Within PBEsol, Hf₄CAs₄ [I4/mmm] is found to have an energy of formation of -0.29 eV/atom. Within PBE, CdPbSe₂ [P4/mmm] (under 4 GPa) is found to have a volume of 25.2 Å³/atom. Within SevenNet-l3i5 (machine-learned potential), ordered Ga₁.₅Al₀.₅O₃ [Cm] (-1% equibiaxial strain in (001)) is found to have an energy relative to the unstrained cell of 2.141 meV/atom and a mean in-plane stress, positive in tension of -3.246 GPa. Ni₃CuAl₄ [P4/mmm] (uniaxial strain ∥ [001]: +1.5%) was studied in EAM (force field), where its energy relative to the unstrained cell equals -0.123 meV/atom and its uniaxial stress, positive in tension equals -0.240 GPa. Within rev-vdW-DF2, W₂Hf₂SeSTe₆ [Pm] is found to have an energy of formation of -0.47 eV/atom. Within PBE, rhombohedral perovskite potassium niobate (+1.6% equibiaxial strain in (0001)) (remark: doubtful) is found to have a hole mass (harmonic mean over directions) of 1.760 m_e. Pb₄SSeTe₂ [Pmm2] was studied in GFN1-xTB (tight binding), where its volume equals 27.3 Å³/atom. TiPtIr2Si4 [Pm] was studied in PET-MAD-S 1.6 (machine-learned potential), where its volume equals 15.0 Å³/atom. Within PBE+D3(BJ), copper gallium oxide [I4mm] (under 4 GPa) is found to have a volume of 12.3 Å³/atom. When CuGaO2 (R-3m) at ambient pressure is measured, the volume is 11.32 Å³/atom (diffraction). MgRuO3 [R-3] was studied in PET-OMat-S (machine-learned potential), where its shear modulus (Hill average) equals 49.61 GPa, its Young's modulus (Hill average) equals 133.9 GPa, its elastic constant C11 equals 188.8 GPa, its elastic constant C12 equals 117.1 GPa, its elastic constant C13 equals 123.2 GPa and its elastic constant C33 equals 240.6 GPa. Sr₂MoVO₆ [Fmm2] was studied in r2SCAN, where its largest spin moment on one atom equals 1.540 μB. CsSnI₂Br perovskite [P4/mmm] was studied in PBEsol (remark: doubtful: the gap is so narrow that the bands may be crossed or inverted), where its calculated band gap equals 0.12 eV. In experiments on CsSnI2Br (phase not stated), the optical gap is 1.37 eV (Tauc plot).